{"formula": "Ge5Se6", "sg": "C2/m", "xc": "r2SCAN meta-GGA", "volume [Å³/atom]": 22.8}
{"formula": "Ba2CuO2I", "sg": "P2_1/m", "xc": "r2SCAN+U+rVV10", "volume [Å³/atom]": 27.8, "measured": "volume 28.10 Å³/atom (diffraction)"}